Computed values

When a sheet of In2SeS (R3m) (2 layers) is calculated with MACE-MPA-0+D3(BJ) (machine-learned potential), the cleavage energy is 0.3 J/m2.
We ran PBE on orthorhombic Cd3Se2S(100) (Imm2) (thickness t = 8.6 Å) and found that its surface energy is 0.3 J/m2.
We ran PBEsol on θ-TaN(11-20) (P-6m2) (thickness t = 10.2 Å) and found that its work function is 4.5 eV. Experimentally, TaN (phase not stated) has a work function of 4.3 eV (film, approximate, gate metal).
We ran PBEsol on rhombohedral ScF3 (R-3c) and found that its mean electronic relative permittivity is 2.256, its long-wavelength refractive index (mean over directions) is 1.502 and its birefringence (extraordinary less ordinary index) is 0.000. In experiments on ScF3 (Pm-3m), the refractive index is 1.4 (single crystal, refractometry at 589 nm).
We ran PBEsol on Ga_{Si} in cubic HfSiO4 (F-43m) (1/4 substitution) and found that its lattice constant a is 8.310 Å, its mean distance from the doped site to its 4 nearest neighbours is 1.815 Å and its change in volume per atom is 4.261 %.
We ran PBE0 on Bi_{Mo} (next to 2 Se and 4 Te) in orthorhombic MoSeTe (Pmma) (1/8 substitution) (remark: doubtful) and found that its net spin moment of the cell is 0.000 μB and its largest spin moment on one atom is 0.000 μB.
When trigonal ordered Ga0.5Al0.5As(11-20) (P3m1) (thickness t = 6.0 Å) is calculated with WC, the ionization potential is 5.3 eV.
We ran PBE+D3 on C_{N} in tetragonal Ge2SiN4 (I-42d) (1/16 substitution) and found that its net spin moment of the cell is 1 μB and its largest spin moment on one atom is 0.779 μB.
When monoclinic AlIn5PAs5 (Pm) is calculated with r2SCAN, the mean distance from In to its 4 nearest neighbours is 2.624 Å and the mean distance from Al to its 4 nearest neighbours is 2.479 Å.
We ran PET-OMat-S (machine-learned potential) on orthorhombic chromium iron boride CrFeB2(010) (Pmc21) (thickness t = 8.1 Å) and found that its surface energy is 3.1 J/m2.
We ran PBE on a neutral Li interstitial in SiO2 (Pna21) (24-atom cell) and found that its theoretical widest gap near the Fermi level is 5.222 eV and its theoretical gap between filled and empty levels is 0.000 eV. Experiment gives undoped SiO2 (phase not stated) a band gap of 9.0 eV (300 K).
We ran rev-vdW-DF2 on orthorhombic tantalum nickel silicide TaNiSi2(100) (Pmn21) (thickness t = 4.1 Å) (remark: doubtful: it includes the strain energy of another functional's geometry) and found that its surface energy is 1.5 J/m2.